1. GeSi₂N₄ [P2₁/m], (100) biaxial strain, ε = +1%: PBE0@PBE computed VBM–CBM gap 5.5 eV
2. MoSSe [P6₃mc]: HSE06 computed Eg^dir 2.105 eV
3. SrCaRu₂O₆ [P4/mmm], under an applied pressure of 4 GPa: PBEsol computed VBM–CBM gap 0.0 eV
4. In3Al2BN6 [Cm]: optB88-vdW electron band mass 0.18 m_e
5. ferroelectric orthorhombic HfO₂: MACE-MPA-0 (machine-learned potential) energy relative to the fluorite phase -48.26 meV atom⁻¹
6. Zr₂Ag [I4/mmm], under an applied pressure of 4.5 GPa: MEAM (force field) (remark: doubtful: it relaxed to a cell whose proportions differ from the given one's by over 8%) V/N 20 Å^3/atom; vs experiment: Zr2Ag (I4/mmm) at ambient pressure: volume = 21.08 Å³/atom (diffraction)
7. VAlO₃ [R32], +3% uniaxial deformation along [11-20], cell otherwise fixed: PBEsol average nearest-neighbor distance 1.930 Å, min. V–1NN distance 1.967 Å, largest V–ligand distance in the first coordination shell 2.088 Å
8. YAlN₂ [P4/mmm]: PBE K0 174 GPa
9. FeB-type YNi, (001) biaxial strain, ε = -1.6%: rSCAN mean density of states in a window of roughly ±0.2 eV centred on EF 0.688 states/eV per atom
10. P₂TeO₈ [Pnnm], (001) biaxial strain, ε = +4.5%: PBE V/N 14 Å^3/atom
11. NaCl-type GaN, uniaxial strain ε = +1.6% along [111]: r2SCAN electron band mass 0.24 m_e; vs experiment: unstrained GaN (wurtzite): electron mass = 0.2 m_e (Gamma valley)
12. SiGe5N8 [Pm], +1% biaxial strain in the (001) plane: PBE largest Ge–ligand distance in the first coordination shell 1.901 Å, εzz (z normal to the (001) plane) -0.811 %
13. SrCaMn₂Bi₄ [P4mm]: rSCAN (remark: not the ground state; doubtful) mean density of states in a window of roughly ±0.2 eV centred on EF 0.531 states/eV per atom
14. CdZnTe₂ [R3m], (0001) biaxial strain, ε = -3%: PBEsol ⟨σ∥⟩ (tension positive) -2.692 GPa
15. CaIn₂ [P6₃/mmc]: r2SCAN formation energy -0.6 eV per atom
16. MnFePt₂ [I-4m2]: PET-OMat-S (machine-learned potential) V/N 14 Å^3/atom
17. W3Mo [R-3m], +2% biaxial strain in the (0001) plane, other dimensions held: r2SCAN average nearest-neighbor distance 2.745 Å, min. W–1NN distance 2.745 Å, largest W–ligand distance in the first coordination shell 2.793 Å
18. RbAgI₂ [P-3m1]: PBE+D3(BJ) formation energy -1.1 eV per atom
19. Sc₂GaAl₃N₆ [Cm], uniaxial strain ε = -1% along [001]: PBEsol energy difference ΔE with respect to the unstrained lattice 0.788 meV atom⁻¹, uniaxial stress (+ tensile, − compressive) -2.069 GPa
20. BaPbHf₂O₆ [Pmm2], uniaxial strain ε = +2.4% along [001]: SCAN (remark: doubtful) mh* (harmonic average over directions) 1.841 m_e
21. Ti3Co3Ge2Si [P-6], at 8 GPa: LDA (VWN) computed VBM–CBM gap 0.0 eV
22. InCrBr3 [P21/c]: HSE06 highest spin magnetic moment among all atomic sites 3.787 μ_B
23. Mg₃HgSeTe₃ [R3m]: PET-OMat-S (machine-learned potential) K0 36 GPa
24. Ru₂CoNiAl₄ [R-3m]: PBE V/N 13 Å^3/atom
25. Ba₂HfTiO₆ [Fm-3m]: HSE06 computed Eg^dir 3.887 eV
26. HfZrO₄ [P-4m2], uniaxial strain ε = -2% along [001]: GW (G0W0 from LDA) computed Eg^dir 5.981 eV
27. Y₃AlN₄ [R-3m]: PBE minimum optical phonon frequency ω_min at the Γ point (imaginary modes negative) 97.17 1/cm
28. LaCeCu₂Sn₂ [P-3m1], (11-20) biaxial strain, ε = -1.5%: PBE total magnetic moment per atom 0.1 Bohr magnetons per atom
29. Mn2FeNi3 [Cmmm]: LDA V/N 10 Å^3/atom
30. ZrPtSi₂ [Pmn2₁], (001) biaxial strain, ε = -3%: PBEsol mean density of states in a window of roughly ±0.2 eV centred on EF 0.323 states/eV per atom, energy difference ΔE with respect to the unstrained lattice 26.06 meV atom⁻¹, ⟨σ∥⟩ (tension positive) -8.620 GPa
31. WSiC₂ [P3m1]: PBEsol formation energy 0.3 eV per atom
32. SrCaPI [Pmm2], under an applied pressure of 4.5 GPa: GW (G0W0 from PBEsol) computed VBM–CBM gap 1.9 eV